gallium arsenide GaAs in #136, (100)-oriented surface, slab thickness = 6.9 Å by SCAN+rVV10 -> electron affinity 4.27 eV [experiment: GaAs (F-43m): electron affinity 4 eV (single crystal, (100) face, photoemission yield spectroscopy)]
SrSbS2I in #11, (010)-oriented surface, slab thickness = 13.1 Å by PBEsol -> electron affinity 3.23 eV
Pb2CGe in R3m, (11-20) surface, 4.0 Å film by r2SCAN -> electron affinity 3.97 eV
Ba2GeO2Te2 in #11, (010)-oriented surface, slab thickness = 6.4 Å by r2SCAN -> electron affinity 2.78 eV
ordered Ga0.8Al0.2P0.6As0.4 in #160, (11-20)-oriented surface, slab thickness = 3.9 Å by optB88-vdW -> electron affinity 3.87 eV
InGaSSe in P3m1, sheet, 2 layers by rVV10 (remark: doubtful) -> electron affinity 5.30 eV
NaLiZnO2 in C2/m, (100) surface, 5.3 Å film by r2SCAN+D3(BJ) -> electron affinity 1.56 eV
Bi5SbS2Te7 in #8, two-dimensional (2D) nanosheet, 1L nanosheet by r2SCAN+rVV10 -> electron affinity 4.49 eV
strontium magnesium tin nitride SrMg3SnN4 in #8, (010)-oriented surface, slab thickness = 3.4 Å by r2SCAN -> electron affinity 2.88 eV
CdSbO2Cl in #11, (110)-oriented surface, slab thickness = 9.9 Å by LDA -> electron affinity 4.26 eV
ordered Zr0.75Ti0.25S2, neutral sulfur vacancy (V_S) (next to 3 Zr) in a sheet, supercell of 36 atoms by HSE06 (remark: doubtful) -> electron affinity 5.02 eV
francium rubidium bromide Fr4RbBr5 in #71, (100)-oriented surface, slab thickness = 10.2 Å by PBEsol -> electron affinity 1.75 eV
potassium chromium hydride K3CrH6 in #225, (110)-oriented surface, slab thickness = 8.9 Å by r2SCAN+rVV10 -> electron affinity 1.72 eV
Rb2MnHgCl6 in R-3, (10-10) surface, 8.4 Å film by r2SCAN+rVV10 (remark: not the ground state) -> electron affinity 3.50 eV
ε-InSe in #187, two-dimensional (2D) nanosheet, 3 monolayers by PBEsol+D3 -> electron affinity 4.74 eV [experiment: InSe (layered, R3m): electron affinity 4.45 eV (few layers)]
KGeTe3 in #2, (001)-oriented surface, slab thickness = 19.6 Å by PBEsol -> electron affinity 3.38 eV
potassium silver fluoride KAgF6 in #166, (11-20)-oriented surface, slab thickness = 11.5 Å by r2SCAN -> electron affinity 8.33 eV
CdI2-type CaI2 in P-3m1, sheet, 4 layers by r2SCAN+D3(BJ)-ATM -> electron affinity 2.76 eV
Ag2ClBr in Fmm2, (010) surface, 17.7 Å film by HSE06 -> electron affinity 3.99 eV
Zn2CdSeTe2 in #119, (100)-oriented surface, slab thickness = 6.4 Å by PBEsol+D3 -> electron affinity 3.74 eV
RbHgSbSe3 in P21/c, (001) surface, 8.4 Å film by HISS -> electron affinity 2.54 eV
Al2InAsSb2 in #44, (100)-oriented surface, slab thickness = 10.8 Å by HISS+SOC -> electron affinity 4.10 eV
magnesium zinc selenide MgZn2Se3 in #119, (100)-oriented surface, slab thickness = 10.1 Å by PBEsol+D3 -> electron affinity 3.75 eV
ordered Cd0.5Zn0.5S in #8, (010)-oriented surface, slab thickness = 5.9 Å by r2SCAN -> electron affinity 3.70 eV
ZrTiO4 in P21, (001) surface, 15.3 Å film by WC -> electron affinity 1.42 eV
ordered AlP0.6As0.4, thin (010)-oriented layer, parent-cubic {110} orientation, with a thickness of about 8 Å by r2SCAN -> electron affinity 4.21 eV
CaF2 in Fm-3m, (311) surface, 6.5 Å film by SG4 -> electron affinity 1.63 eV
potassium thorium gold telluride K2ThAu2Te4 in #12, (100)-oriented surface, slab thickness = 8.1 Å by HSEsol -> electron affinity 3.71 eV
yttrium gallium selenide YGaSe2 in #166, (11-20)-oriented surface, slab thickness = 8.1 Å by BEEF-vdW -> electron affinity 3.32 eV
Hg3Zn2Te5 in I-4m2, (100) surface, 4.5 Å film by r2SCAN -> electron affinity 3.49 eV
thallium rhenium chloride Tl2ReCl6 in #225, (111)-oriented surface, slab thickness = 16.9 Å by r2SCAN (remark: not the ground state) -> electron affinity 4.56 eV
lead zinc telluride PbZnTe2 in #160, two-dimensional (2D) nanosheet, 2 monolayers by rVV10 (remark: doubtful) -> electron affinity 4.64 eV